First-principles data

Task: estimate the r²SCAN result for SrPtIrO₆ (strontium platinum iridium oxide) (P312) (remark: without LO-TO splitting).
Answer: highest Γ-point phonon frequency 687 cm^-1

Q: What does PBEsol+U give for Cu₂Ru₃O₈ (copper ruthenium oxide) (C2/m) (remark: without LO-TO splitting)?
A: The highest Γ-point phonon frequency is 723 cm^-1.

Task: estimate the r2SCAN+rVV10 result for INbSe (R3m) (remark: without LO-TO splitting).
Answer: highest Γ-point phonon frequency 311 cm^-1

Task: estimate the r²SCAN result for MgHfN₂ (magnesium hafnium nitride) (R3̄m) (remark: without LO-TO splitting).
Answer: highest Γ-point phonon frequency 661 cm^-1

Q: What does r2SCAN+U give for Fe₂Pt₂O₇ (iron platinum oxide) (Fd3̄m) (remark: without LO-TO splitting)?
A: The highest Γ-point phonon frequency is 777 cm^-1.

Q: What does r²SCAN give for Mg₂PtSi (magnesium platinum silicide) (P6₃/mmc) (remark: without LO-TO splitting)?
A: The highest Γ-point phonon frequency is 337 cm^-1.

Task: estimate the r2SCAN+rVV10 result for ordered SbTe₀.₅Se₂.₅ (Cmcm) (remark: has imaginary modes; without LO-TO splitting).
Answer: highest Γ-point phonon frequency 216 cm^-1

Q: What does r²SCAN give for θ-NTa (remark: without LO-TO splitting)?
A: The highest Γ-point phonon frequency is 548 cm^-1.

Q: What does r2SCAN+rVV10 give for C2H4N8O2Zn (C2/c) (remark: without LO-TO splitting)?
A: The highest Γ-point phonon frequency is 3450 cm^-1.

Task: estimate the r2SCAN+rVV10 result for MgBeTe2 (P-4m2) (remark: without LO-TO splitting).
Answer: highest Γ-point phonon frequency 456 cm^-1

Task: estimate the r²SCAN result for La₃Y₂Ga₃O₁₂ (lanthanum yttrium gallium oxide) (Ia3̄d) (remark: without LO-TO splitting).
Answer: highest Γ-point phonon frequency 685 cm^-1

Task: estimate the r2SCAN+rVV10 result for La₄N₂S₂Se (C2/m) (remark: without LO-TO splitting).
Answer: highest Γ-point phonon frequency 574 cm^-1

Task: estimate the r²SCAN result for B₂Li₂Se₅ (C2/c) (remark: without LO-TO splitting).
Answer: highest Γ-point phonon frequency 645 cm^-1

Task: estimate the r²SCAN result for BaSmCuS₃ (barium samarium copper sulfide) (Cmcm) (remark: without LO-TO splitting).
Answer: highest Γ-point phonon frequency 320 cm^-1

Q: What does r²SCAN give for Cu₂FeInS₄ (copper iron indium sulfide) (I4̄2m) (remark: without LO-TO splitting)?
A: The highest Γ-point phonon frequency is 348 cm^-1.

Task: estimate the r²SCAN result for ClCrO₃Rb (P2₁/c) (remark: without LO-TO splitting).
Answer: highest Γ-point phonon frequency 1025 cm^-1

Q: What does r²SCAN give for GdTaO₄ (gadolinium tantalum oxide) (I4₁/a) (remark: without LO-TO splitting)?
A: The highest Γ-point phonon frequency is 819 cm^-1.

Q: What does r²SCAN give for Ca3Ti2O7 (Cmcm) (remark: has imaginary modes; without LO-TO splitting)?
A: The highest Γ-point phonon frequency is 832 cm^-1.

Q: What does r²SCAN give for Ca5NbN4F2 (Amm2) (remark: has imaginary modes; without LO-TO splitting)?
A: The highest Γ-point phonon frequency is 767 cm^-1.

Q: What does r²SCAN give for Ba₂O₆SrTe (R3̄) (remark: without LO-TO splitting)?
A: The highest Γ-point phonon frequency is 727 cm^-1.

Task: estimate the r²SCAN result for Sr₄RhTi₃O₁₂ (strontium rhodium titanium oxide) (C2/m) (remark: has imaginary modes; without LO-TO splitting).
Answer: highest Γ-point phonon frequency 823 cm^-1

Task: estimate the r²SCAN result for O₂SeSr₂TeZn₂ (P3m1) (remark: without LO-TO splitting).
Answer: highest Γ-point phonon frequency 593 cm^-1

Task: estimate the r²SCAN result for Ag₂RuF₆ (silver ruthenium fluoride) (P4₂/mnm) (remark: has imaginary modes; without LO-TO splitting).
Answer: highest Γ-point phonon frequency 579 cm^-1

Q: What does r²SCAN give for Gd2Ge2O7 (C2/m) (remark: without LO-TO splitting)?
A: The highest Γ-point phonon frequency is 946 cm^-1.

Q: What does r²SCAN give for intermetallic Y₅NiPb₃ (P6₃/mcm) (remark: has imaginary modes; without LO-TO splitting)?
A: The highest Γ-point phonon frequency is 189 cm^-1.

Task: estimate the r²SCAN result for Ba₃F₂O₅Sc₂ (I4/mmm) (remark: without LO-TO splitting).
Answer: highest Γ-point phonon frequency 701 cm^-1

Q: What does r²SCAN give for PrRuSi2 (P21/m) (remark: without LO-TO splitting)?
A: The highest Γ-point phonon frequency is 420 cm^-1.

Q: What does r2SCAN+U give for Ca₂ZrWO₆ (calcium zirconium tungsten oxide) (P2₁/c) (remark: without LO-TO splitting)?
A: The highest Γ-point phonon frequency is 778 cm^-1.

Q: What does r2SCAN+rVV10 give for Th(NO₃)₂(OH)₂·2H₂O (C2/c) (remark: without LO-TO splitting)?
A: The highest Γ-point phonon frequency is 3656 cm^-1.

In experiments on BaFe2As2 (I4/mmm), the highest zone-centre phonon is 268 cm⁻¹ (tetragonal ThCr2Si2-type, paramagnetic, single crystal, 140 K, Raman scattering).
Q: What does r²SCAN give for BaFe₂As₂ (barium iron arsenide) (I4/mmm) (remark: without LO-TO splitting)?
A: The highest Γ-point phonon frequency is 262 cm^-1.

Task: estimate the r²SCAN result for BaNd₂ZnO₅ (barium neodymium zinc oxide) (I4/mcm) (remark: without LO-TO splitting).
Answer: highest Γ-point phonon frequency 649 cm^-1

Task: estimate the r²SCAN result for SrZnTi2O6 (C2/c) (remark: without LO-TO splitting).
Answer: highest Γ-point phonon frequency 854 cm^-1